First-principles data

HSEsol gives gallium-site scandium (site 2 of 2) in MgGa2GeN4 (I-4, tetragonal) (1/10 substitution) a calculated maximum bandgap in the neighbourhood of the Fermi energy of 3.280 eV and a calculated occupied-unoccupied gap of 3.280 eV.
DFT (LDA) predicts that ordered Hf0.25Zr0.5Ti0.25N (Pmm2, orthorhombic) (remark: doubtful: it includes the strain energy of another functional's geometry) has an E_f of -2.1 eV/atom.
DFT-PBE predicts that the (11-20) surface of NiCuIn (P3m1) (8.4 Å film) has an electron work function of 4.3 eV.
DFT-PBEsol gives a (001)-cut slab of Fe3Ni2 (~13 Å thick ({100} of the parent tetragonal lattice), outermost Ni replaced by Co) a density of states within about 0.2 eV of the Fermi energy of 1.073 states/eV per atom, a degree of spin polarisation around EF of -49.82 % and a largest local spin magnetic moment μ_spin of 2.541 Bohr magnetons.
DFT-PBEsol gives a neutral niobium-site vacancy (site 2 of 4) in Ta2Nb4AsP5 (Cm, monoclinic) (36-atom simulation cell, with respect to the elemental phases) an E_form of 4.6 eV.
r2SCAN+D3(BJ) predicts that niobium-site bismuth in NbWSe3Te (P3m1, trigonal) (1/4 substitution) has a unit-cell edge length a of 3.510 Å, a c lattice constant of 13.15 Å, an avg. dopant–NN distance (6 neighbors) of 2.809 Å and an atomic volume change ΔΩ/Ω0 of 4.476 %.
DFT-PBE predicts that L10 NiZn (P4/mmm, tetragonal) has a unit-cell edge length a of 2.710 Å, a c lattice constant of 3.279 Å, a theoretical density of 8.553 g/cm3, a mean distance to the closest neighbouring atom of 2.522 Å and a minimum distance between any two atoms of 2.522 Å. In the lab, it shows a = 2.73, c = 3.19 Å (L1_0).
PBE+D3(BJ) predicts that a sheet of In2GaSe3 (Cm) (1 layer) has an electron effective mass m* of 0.17 m₀.
rigid-ion Morse (force field) gives BaSr2Zr3O9 (P-3m1, trigonal) a bulk modulus of 181 GPa.
DFT-r2SCAN gives Cs2PdI6 (I4/mmm) a unit-cell edge length a of 9.124 Å, a c lattice constant of 9.220 Å, a theoretical density of 4.905 g/cm3, a mean distance to the closest neighbouring atom of 2.999 Å and a minimum distance between any two atoms of 2.651 Å. When it is measured, a = 8.987, c = 9.24 Å (single crystal, single-crystal X-ray diffraction).
DFT-PBEsol predicts that the Ta5As4 (110) surface (I4/m, tetragonal) (thickness t = 13.8 Å) has a mean distance to the closest neighbouring atom of 2.614 Å, a separation of the film's two opposite outermost atomic planes of 11.63 Å and a minimum distance between any two atoms of 2.582 Å.
MACE-MPA-0 (machine-learned potential) predicts that the La2Rh2Cd (100) surface (P4/mbm, tetragonal) (thickness t = 7.6 Å) has a surface energy σ of 0.9 J m-2.
PBE+D3(BJ) gives indium monotelluride (P-6m2, hexagonal) a calculated band gap of 0.2 eV. In the lab, InTe (tetragonal TlSe-type, I4/mcm) shows a band gap of 0.4 eV (77 K, scanning tunnelling spectroscopy).
PBE+D3 gives a neutral nitrogen-site vacancy in InGaNSb (R3m, rhombohedral) (calculated in a cell of 28 atoms) a density of states within about 0.4 eV of the Fermi energy of 0.210 states/eV per atom.
SCAN predicts that the ordered Ta0.5Nb0.5C (11-20) surface (P-6m2, hexagonal) (thickness t = 9.2 Å) has a DOS at EF of 0.285 states/eV per atom.
HSE06@PBE predicts that a two-dimensional crystal of thallium gallium disulfide (P3m1, trigonal) (2-layer slab) has a calculated band gap of 1.2 eV. In experiments on bulk TlGaS2 (monoclinic layered, C2/c), the band gap is 2.55 eV (10 K).